DFT results

* Bi2WO6 (space group Aea2, No. 41), -1% biaxial strain in the (100) plane: HSE06 calculated smallest direct gap 3.431 eV, energy relative to the unstrained cell 1.129 meV/atom, mean in-plane stress, positive in tension -1.196 GPa
* C28H18N6 (space group P-1, No. 2), at 1.5 GPa: rev-vdW-DF2 calculated smallest direct gap 0.188 eV
* ordered Hg0.2Zn0.8S0.4Te0.6 (space group Cm, No. 8), -0.75% biaxial strain in the (001) plane: HSE06 calculated smallest direct gap 1.484 eV, energy relative to the unstrained cell 0.883 meV/atom, mean in-plane stress, positive in tension -0.636 GPa
* In4GaB2P7 (space group Imm2, No. 44): r2SCAN+rVV10 calculated smallest direct gap 0.443 eV
* C8O4Se2 (space group Pnnm, No. 58): HLE17 calculated smallest direct gap 1.696 eV
* ScAl3N4 (space group R3m), -2.25% biaxial strain in the (11-20) plane: HSE06 calculated smallest direct gap 4.428 eV, energy relative to the unstrained cell 14.79 meV/atom, mean in-plane stress, positive in tension -9.131 GPa
* Ga2AlAs3 (space group Cmc21, No. 36), Cmc21 order with 33% unlike pairs: HSE06 calculated smallest direct gap 1.714 eV
* orthorhombic BaSi2 (space group Pnma, No. 62), +3.6% biaxial strain in the (100) plane, other dimensions held: r2SCANh calculated smallest direct gap 1.607 eV; vs expt.: BaSi2 (Pnma): smallest direct gap 1.39 eV (film, 500 nm, 295 K, direct absorption edge from photocurrent spectrum)
* CuInSi2O6 (space group R3, No. 146): evGW0@r2SCAN calculated smallest direct gap 2.550 eV
* Ga6PAs5 (space group C2, No. 5), +3% uniaxial strain along [100], other dimensions held: LDA (remark: doubtful: the gap is so narrow that the bands may be crossed or inverted) calculated smallest direct gap 0.108 eV
* C8H2Cl4O4 (space group C2/m), at 6 GPa: HSE06+D3 calculated smallest direct gap 4.207 eV, hole mass (harmonic mean over directions) 2.299 m_e
* SbAlCl6 (space group C2/m, No. 12): HSE06+D3 calculated smallest direct gap 4.609 eV, hole mass (harmonic mean over directions) 2.384 m_e
* CuHg2AlSe4 (space group Cm, No. 8): HSE06 calculated smallest direct gap 0.629 eV
* C6H9N3S2 (space group P21), +1.2% biaxial strain in the (001) plane: HSE12 calculated smallest direct gap 3.226 eV, hole mass (harmonic mean over directions) 2.743 m_e
* Sc2GaAl2N5 (space group I-4m2): HSE06 calculated smallest direct gap 3.352 eV
* C18H12P4 (space group P-1, No. 2), at 3 GPa: HSE06+D3 calculated smallest direct gap 0.766 eV
* CsPbInCl6 (space group P312), +1.5% biaxial strain in the (0001) plane: DSH calculated smallest direct gap 6.702 eV
* Li2YScTe4 (space group P2/m, No. 10): GGA-PBEsol calculated smallest direct gap 0.533 eV
* C6H3F3 (space group C2/c, No. 15): LDA calculated smallest direct gap 4.350 eV
* cubic K3ScF6: GGA-PBEsol calculated smallest direct gap 6.298 eV
* Ag6Si2O7 (space group P2/c, No. 13), +3% uniaxial strain along [010], other dimensions held: GW (G0W0 from PBEsol) calculated smallest direct gap 1.397 eV, median energy of the optical transitions 6.884 eV
* C4H8N2S2 (space group C2/c, No. 15): rVV10 calculated smallest direct gap 3.575 eV
* rhombohedral USrO4: r²SCAN calculated smallest direct gap 2.624 eV
* C4H12Br6O4Ta2 (space group P-1, No. 2), -4.5% biaxial strain in the (001) plane: DD-RSH-CAM calculated smallest direct gap 4.956 eV
* CsMgIrCl6 (space group P312, No. 149): HSE06 calculated smallest direct gap 3.949 eV
* 15R-ZnS (space group R3m), +1.5% biaxial strain in the (0001) plane: TPSS calculated smallest direct gap 2.240 eV; vs expt.: unstrained ZnS (sphalerite, F-43m): band gap 3.6 eV (at Γ)
* PdTeO3 (space group P21/m), +2% biaxial strain in the (001) plane: rev-vdW-DF2 calculated smallest direct gap 1.052 eV
* SnPb2TeO4Br2 (space group Amm2, No. 38), +1.2% biaxial strain in the (100) plane: r2SCANh calculated smallest direct gap 2.530 eV
* 3R-Lu2CCl2, +2% uniaxial strain along [1-100]: revPBE0 calculated smallest direct gap 2.603 eV
* Ca4P2HBr (space group R-3m, No. 166): DD-r2SCANH calculated smallest direct gap 2.954 eV
* C16H4F6P2Se2 (space group P-1), at 1.5 GPa: HSE06+D3 calculated smallest direct gap 2.092 eV
* CuGa2AsS2 (space group I-4m2, No. 119): HSE06 calculated smallest direct gap 1.199 eV